Task: estimate the r²SCAN result for ordered Zr0.5Ti2.5S4 (Cmmm, No. 65) (-1.5% uniaxial strain along [001]).
Answer: a 7.062 Å, unit-cell parameter b 9.750 Å, unit cell dimension c 6.931 Å, calculated density 4.085 g cm⁻³, average distance from each atom to its closest neighbor 2.450 Å and shortest Ti–neighbor distance in the first coordination shell 2.422 Å

Q: What does r²SCAN give for WMo4Si3 (I4/mcm, No. 140)?
A: The a is 9.629 Å, the unit cell dimension c is 4.936 Å, the calculated density is 9.462 g cm⁻³, the average distance from each atom to its closest neighbor is 2.510 Å, the shortest Si–neighbor distance in the first coordination shell is 2.468 Å and the maximum first-shell bond length around silicon is 2.820 Å.

Q: What does r²SCAN give for In4PSb3 (R3m) (-1.5% uniaxial strain along [0001])?
A: The a is 4.540 Å, the unit cell dimension c is 43.72 Å, the calculated density is 5.460 g cm⁻³, the average distance from each atom to its closest neighbor is 2.723 Å, the shortest P–neighbor distance in the first coordination shell is 2.550 Å and the maximum first-shell bond length around phosphorus is 2.704 Å.

Q: What does r2SCAN+D3(BJ) give for NbSe2 (P6_3/mmc, No. 194) (-1% biaxial strain in the (0001) plane)?
A: The a is 3.435 Å, the unit cell dimension c is 25.06 Å, the calculated density is 6.508 g cm⁻³, the average distance from each atom to its closest neighbor is 2.590 Å, the shortest Se–neighbor distance in the first coordination shell is 2.589 Å and the maximum first-shell bond length around selenium is 2.590 Å.
When unstrained NbSe2 (2H, P63/mmc) is measured, the density is 6.3 g/cm³. When unstrained NbSe2 (4H, P63/mmc) is measured, a = 3.44, c = 25.24 Å (phase reported at Nb excess x 0.05-0.17).

Task: estimate the r²SCAN result for YLuAu6 (Pmm2, No. 25) (+0.75% uniaxial strain along [001]).
Answer: a 4.974 Å, unit-cell parameter b 6.108 Å, unit cell dimension c 5.124 Å, calculated density 15.42 g cm⁻³, average distance from each atom to its closest neighbor 2.945 Å and shortest Y–neighbor distance in the first coordination shell 2.991 Å

Q: What does r²SCAN give for CoRuP2 (P2_1/m, No. 11) (+1% uniaxial strain along [010])?
A: The a is 5.185 Å, the unit-cell parameter b is 3.365 Å, the unit cell dimension c is 5.775 Å, the calculated density is 7.316 g cm⁻³, the average distance from each atom to its closest neighbor is 2.261 Å and the shortest Co–neighbor distance in the first coordination shell is 2.227 Å.

Task: estimate the r²SCAN result for Pd6MnNiS8 (P2/m) (+0.5% uniaxial strain along [100]).
Answer: a 6.418 Å, unit-cell parameter b 6.601 Å, unit cell dimension c 6.513 Å, calculated density 6.075 g cm⁻³, average distance from each atom to its closest neighbor 2.307 Å and shortest Ni–neighbor distance in the first coordination shell 2.208 Å

Task: estimate the PBEsol result for V3WSi2C6 (P3m1, No. 156) (P3m1 order with 33% unlike pairs).
Answer: a 3.111 Å, unit cell dimension c 15.99 Å, calculated density 5.760 g cm⁻³ and average distance from each atom to its closest neighbor 1.914 Å

Q: What does PBEsol give for In2AlN3 (Cm)?
A: The a is 12.39 Å, the unit-cell parameter b is 3.379 Å, the unit cell dimension c is 8.110 Å, the calculated density is 6.043 g cm⁻³, the average distance from each atom to its closest neighbor is 2.022 Å and the cell angle beta (conventional cell) is 104.8 deg.

Q: What does r²SCAN give for Cu2NbVO6 (R3, No. 146) (-1.5% uniaxial strain along [0001])?
A: The a is 5.107 Å, the unit cell dimension c is 13.94 Å, the calculated density is 5.807 g cm⁻³, the average distance from each atom to its closest neighbor is 1.890 Å, the shortest Cu–neighbor distance in the first coordination shell is 2.040 Å and the maximum first-shell bond length around copper is 2.279 Å.

Q: What does r2SCAN+rVV10 give for Sc2SeTe2 (R3m) (+1.2% biaxial strain in the (0001) plane)?
A: The a is 4.078 Å, the unit cell dimension c is 59.21 Å, the calculated density is 4.954 g cm⁻³, the average distance from each atom to its closest neighbor is 2.821 Å, the shortest Se–neighbor distance in the first coordination shell is 2.642 Å and the maximum first-shell bond length around selenium is 2.898 Å.

Task: estimate the r²SCAN result for CuRh5Al9 (R3, No. 146) (at 3 GPa).
Answer: a 7.143 Å, unit cell dimension c 15.21 Å, calculated density 6.088 g cm⁻³, average distance from each atom to its closest neighbor 2.479 Å, shortest Cu–neighbor distance in the first coordination shell 2.512 Å and maximum first-shell bond length around copper 2.784 Å

Task: estimate the r²SCAN result for Pb3HgTe4 (P4/mmm, No. 123).
Answer: a 4.548 Å, unit cell dimension c 12.90 Å, calculated density 8.290 g cm⁻³, average distance from each atom to its closest neighbor 3.187 Å, shortest Hg–neighbor distance in the first coordination shell 3.172 Å and maximum first-shell bond length around mercury 3.216 Å

Q: What does PBEsol give for Gd2CN2O2 (P-3m1) (-0.75% biaxial strain in the (0001) plane)?
A: The a is 3.725 Å, the unit cell dimension c is 8.210 Å, the calculated density is 6.506 g cm⁻³, the average distance from each atom to its closest neighbor is 1.809 Å, the shortest C–neighbor distance in the first coordination shell is 1.233 Å and the maximum first-shell bond length around carbon is 1.233 Å.
In the lab, unstrained Gd2CN2O2 (P-3m1) shows a = 3.781 Å (powder X-ray diffraction).

Task: estimate the PBEsol result for Mn3Pt5 (P2/m) (-0.5% biaxial strain in the (001) plane).
Answer: a 5.398 Å, unit-cell parameter b 3.838 Å, unit cell dimension c 5.458 Å, calculated density 16.75 g cm⁻³, average distance from each atom to its closest neighbor 2.662 Å and shortest Mn–neighbor distance in the first coordination shell 2.632 Å

Task: estimate the r²SCAN result for ordered In0.2Ga0.8N (Cm, No. 8) (at 6 GPa).
Answer: a 10.69 Å, unit-cell parameter b 3.213 Å, unit cell dimension c 7.905 Å, calculated density 6.516 g cm⁻³, average distance from each atom to its closest neighbor 1.947 Å and shortest Ga–neighbor distance in the first coordination shell 1.912 Å

Q: What does HSE06 give for 3R-CuAlO2 (-2% uniaxial strain along [0001])?
A: The a is 2.866 Å, the unit cell dimension c is 16.62 Å, the calculated density is 5.163 g cm⁻³, the average distance from each atom to its closest neighbor is 1.850 Å, the shortest Cu–neighbor distance in the first coordination shell is 1.833 Å and the maximum first-shell bond length around copper is 1.833 Å.
As measured, unstrained CuAlO2 (delafossite, R-3m) has a = 2.86, c = 16.95 Å. As measured, unstrained CuAlO2 (rhombohedral, R-3m) has a density of 5.104 g/cm³ (X-ray).

Q: What does r²SCAN give for Ge3Si5 (Pmm2)?
A: The a is 3.901 Å, the unit-cell parameter b is 3.904 Å, the unit cell dimension c is 11.04 Å, the calculated density is 3.539 g cm⁻³ and the average distance from each atom to its closest neighbor is 2.377 Å.

Q: What does PBEsol give for TaMoIr2Co4 (Cmmm) (+1.5% uniaxial strain along [001])?
A: The a is 7.243 Å, the unit-cell parameter b is 7.373 Å, the unit cell dimension c is 3.755 Å, the calculated density is 14.85 g cm⁻³, the average distance from each atom to its closest neighbor is 2.566 Å and the shortest Co–neighbor distance in the first coordination shell is 2.548 Å.

Task: estimate the r²SCAN result for rhodochrosite (MnCO3) (-2% uniaxial strain along [0001]).
Answer: a 4.799 Å, unit cell dimension c 15.20 Å, calculated density 3.777 g cm⁻³, average distance from each atom to its closest neighbor 1.469 Å, shortest O–neighbor distance in the first coordination shell 1.291 Å and maximum first-shell bond length around oxygen 1.291 Å
In experiments on unstrained MnCO3 (rhodochrosite, R-3c), a = 4.777, c = 15.664 Å and the density is 3.7 g/cm³ (at STP).

Task: estimate the PBEsol result for L12 TiCo3 (remark: doubtful).
Answer: a 3.553 Å and average distance from each atom to its closest neighbor 2.513 Å
Experimentally, it has a = 3.571 Å (diffraction).

Task: estimate the PBEsol result for MnPt7Si2 (I4/mmm, No. 139) (-2% uniaxial strain along [001]).
Answer: a 3.958 Å, unit cell dimension c 19.07 Å, calculated density 16.42 g cm⁻³, average distance from each atom to its closest neighbor 2.494 Å, shortest Mn–neighbor distance in the first coordination shell 2.762 Å and maximum first-shell bond length around manganese 2.799 Å

Q: What does PBEsol give for α-PuSi2 (remark: not the ground state)?
A: The a is 3.937 Å, the unit cell dimension c is 14.00 Å, the calculated density is 9.189 g cm⁻³ and the average distance from each atom to its closest neighbor is 2.538 Å.
Measurements on it find a = 3.97, c = 13.55 Å (α, ThSi2 type) and a density of 9.12 g/cm³ (α, ThSi2 type, X-ray density).

Q: What does r²SCAN give for BaYbFe4O7 (I-4, No. 82)?
A: The a is 6.223 Å, the unit cell dimension c is 9.094 Å, the calculated density is 6.090 g cm⁻³ and the average distance from each atom to its closest neighbor is 2.002 Å.